Simulation summary

At the r2SCAN+rVV10 level, hydrogen substituting for nitrogen (H_{N}) (site 1 of 3) in Ta2W3C2N3 (P3m1) (dopant: H, 16.7%) shows a density of states within about 0.4 eV of the Fermi level of 0.192 states/eV per atom. At the PBE level, Mo(111) (film 10.0 angstroms in thickness) shows a surface energy of 3.03 J/m². As measured, Mo (bcc, Im-3m) has a mean surface energy of 2.2 J/m². At the LDA level, a nanosheet of SnSSe (P3m1) (3 monolayers) shows a cleavage energy of 0.19 J/m². According to PBE, a neutral arsenic-site vacancy (V_{As}) (next to 1 Ga and 3 In) in ordered In0.5Ga0.5As (R3m) (32 atoms/cell) (remark: doubtful) has a net spin moment of the cell of 0.264 μB and a largest spin moment on one atom of 0.015 μB. According to PBE, C54-TiSi2(100) (film 6.0 angstroms in thickness) has a mean distance to the nearest neighbour of 2.490 Å, a distance between the film's outermost nuclei of 4.772 Å and a shortest distance between two atoms of 2.454 Å. According to PBEsol, InGa2Al3As6 (Cm) has a shortest distance between two atoms of 2.443 Å. According to revPBE+D3(BJ), a sheet of Ge4H (with Cl for the outermost H) has an electron affinity of 5.83 eV. According to PBE, TaW2MoS8 (P1) has a calculated band gap of 0.00 eV. At the PBE level, a neutral zirconium-site vacancy (V_{Zr}) (site 3 of 4) in ZrSnC2 (P3m1) (48 atoms/cell) (remark: doubtful) shows a net spin moment of the cell of 0.187 μB and a largest spin moment on one atom of 0.033 μB. According to PET-OMAD-S (machine-learned potential), neutral phosphorus on the gallium site (P_{Ga}) in ordered In0.75Ga0.25P (Amm2) (pure-element reservoirs, 32-atom supercell) has a formation energy of 2.18 eV. According to r2SCAN, a neutral O interstitial in MnO (R-3m) (28-atom cell) has a net spin moment of the cell of 2 μB and a largest spin moment on one atom of 4.449 μB. According to r2SCAN+SOC, Mo6C5(110) (C2/m) (film 4.4 angstroms in thickness) has a density of states within about 0.2 eV of the Fermi level of 0.711 states/eV per atom. According to MACE-MPA-0 (machine-learned potential), EuPbS2 (R-3m) has an elastic constant C44 of 32.94 GPa and a Poisson's ratio (Hill average) of 0.291. According to LDA, a sheet of graphite (C) (P63/mmc) (1 layer) (remark: doubtful) has a work function of 4.48 eV. Measurements on C (graphene, P63/mmc) find a work function of 4.6 eV (monolayer). According to r2SCAN, a slab cut parallel to the (010) plane of FeNiB (thickness ≈ 8 Å, indexed as {100} in the underlying tetragonal cell, Mn substituted for the outermost Fe) has a net magnetic moment of 1.02 μB per atom. At the SCAN level, a neutral H interstitial in NaAlSi (P4/nmm) (under +0.75% of biaxial strain in the (001) plane, 24-atom cell, from the pure elements) (remark: doubtful: it includes the strain energy of another functional's geometry) shows a formation energy of 0.44 eV. At the r2SCAN level, neutral aluminum on the phosphorus site (Al_{P}) in zinc-blende AlP (54 atoms/cell) shows a net spin moment of the cell of 2 μB and a largest spin moment on one atom of 0.192 μB. According to PBE+D3(BJ), Sb substituting for Se (site 3 of 3) in HfTiSSe3 (P3m1) (1 in 12) has a substitution energy of 1.80 eV. According to PET-OMat-S (machine-learned potential), RuIrSi4 (R-3m) has a formation energy of -0.40 eV per atom. At the PBEsol level, germanium substituting for arsenic (Ge_{As}) in cristobalite-type BAsO4 (on 1 of 5 sublattice sites) shows a net spin moment of the cell of 1 μB and a largest spin moment on one atom of 0.139 μB. At the HSE06+D3(BJ)-ATM level, a sheet of WMoSe4 (Pmmn) (1 layer) shows a calculated smallest direct gap of 2.052 eV. As measured, bulk WMoSe4 (alloy, P63/mmc) has a smallest direct gap of 1.56 eV (optical absorption at room temperature). According to PBE+D3(BJ), TaMo2ReS8 (Imm2) has a formation energy of -1.01 eV per atom. According to PET-OMat-S (machine-learned potential), ordered Ga0.4Al0.6As0.8Sb0.2(11-20) (R3m) (film 4.1 angstroms in thickness) has a surface energy of 0.48 J/m². According to PBEsol, CoCuSn (P63/mmc) has a lattice constant a of 4.239 Å, a lattice constant c of 5.343 Å, a density of 9.633 g/cm³, a mean distance to the nearest neighbour of 2.522 Å and a shortest distance between two atoms of 2.447 Å. At the PET-OMAD-S (machine-learned potential) level, HfZr2Ti3N6 (C2/m) shows a lowest optical phonon at the zone centre (negative if imaginary) of 128.2 cm⁻¹. At the PET-OMat-S (machine-learned potential) level, LaRe2SiC (Cmcm) shows a highest zone-centre vibration of the computed cell of 775.6 cm⁻¹. At the r2SCAN level, CoP2 (P21/c) shows a formation energy of -0.53 eV per atom. At the r2SCAN level, a neutral oxygen-site vacancy (V_{O}) (5-fold site) in YAlO3 (Imma) (pure-element reservoirs, 40-atom supercell) shows a formation energy of 7.03 eV. According to r2SCAN+D4, InGa2AsSb2 (P3m1) has a density of states within about 0.2 eV of the Fermi level of 0.060 states/eV per atom. According to r2SCAN, a neutral Ge vacancy in Heusler LiPd2Ge (Fm-3m) (32-atom cell, from the pure elements) (remark: doubtful) has a formation energy of 1.96 eV. At the PBE level, Hf2Mo2CN(100) (Cmmm) (film 7.0 angstroms in thickness) shows a work function of 3.74 eV. At the PBEsol level, TiIrSi2(010) (P21/m) (film 4.0 angstroms in thickness) shows a density of states within about 0.2 eV of the Fermi level of 0.553 states/eV per atom.